Simulation summary

Crystal  Symmetry  Case  Method  Remark  Result  experiment
BaSBr  #71  -  HSE06  -  calculated band gap 3.43 eV  -
CuYBaSe₃  #63  (130) face  r2SCAN  -  ionization potential 4.13 eV  -
Ti11HgB24  R-3m  -  r2SCAN  -  net magnetic moment 0.00 μB per atom  -
Au₄Ag₃  #71  -  r2SCAN+rVV10  -  bulk modulus 143 GPa  -
SnSrO₂  #59  (001) face  r2SCAN+rVV10  -  semilocal electron affinity 4.17 eV; semilocal ionisation energy 5.50 eV  -
Au₂Sc₅Sb  #140  -  r2SCAN  -  formation energy -0.80 eV per atom  -
SnCo₂As  #14  -  r2SCAN+rVV10  -  volume 14.4 Å³ per atom  -
SnLi₂I₆  #163  -  HSE06  -  calculated least direct gap 1.41 eV  -
half-Heusler RuTaSb  -  -  an optimally tuned hybrid (PBE-based, with a spin-orbit correction)  -  calculated excess of the least direct gap over the band gap, by the optimally tuned hybrid 1.12 eV  -
Ca4Ga2N  I41/amd  (103) surface  r2SCAN  -  surface energy 0.81 J/m²  -
GaNdSb₂  #122  -  r2SCAN+rVV10  -  density 7.19 g/cm³; energy above competing phases 44 meV/atom; states at Fermi level 0.22 per eV per atom  GaNdSb2 (tetragonal, I41/amd): density 7.209 g/cm³ (single crystal, calculated from X-ray cell)
Cr2B  I4/mcm  -  r2SCAN  -  volume 9.2 Å³ per atom  volume 9.67 Å³/atom (diffraction)
NiCo₃LuB  #191  -  r2SCAN+rVV10  the magnetic order is undecided  largest atomic moment 1.12 μB; magnetisation 0.54 T; size of the spin polarisation at Fermi level 54 %; lead of parallel spins over the best other order 0.0 meV per magnetic atom  -
Al₂Ge₂O₇  #15  -  r2SCAN  -  volume 11.5 Å³ per atom  volume 11.39 Å³/atom (diffraction)
Ta₄GaTe₄Se₄  #216  -  r2SCAN  -  formation energy -0.69 eV per atom  -
orthorhombic barium disilicide  -  (001) face  r2SCAN  about 1.1 eV more on a face of like energy  semilocal electron affinity 2.06 eV; semilocal ionisation energy 3.07 eV  BaSi2 (Pnma): electron affinity 3.2 eV (film)
W₁₁Ta₅  #6  -  r2SCAN+rVV10  -  bulk modulus 289 GPa  -
Ta5N6  P63/mcm  (11-22) surface  PBEsol  -  surface energy 2.34 J/m²  -
BiSbS3  Pnma  (301) surface  r2SCAN+D4  -  surface energy 0.33 J/m²  -
Ta₂LaGe₂  #139  face: (0 0 1)  r2SCAN+rVV10  -  surface energy of the lowest termination of (001) 0.94 J/m²  -
BeCdSe₂  #115  -  r2SCAN+rVV10  -  volume 22.2 Å³ per atom  -
Pt₈U  #139  (110) face  r2SCAN+rVV10  -  surface energy 2.05 J/m²  -
MgAlO₅P  #14  -  a hybrid's calculation of manganese's light (HSE06 ΔSCF on r2SCAN+U's structure, scaled to measurement)  -  energy of Mn²⁺'s emission 1.795 eV  -
CuNaTe  #129  (111) face  r2SCAN  -  surface energy 0.25 J/m²  -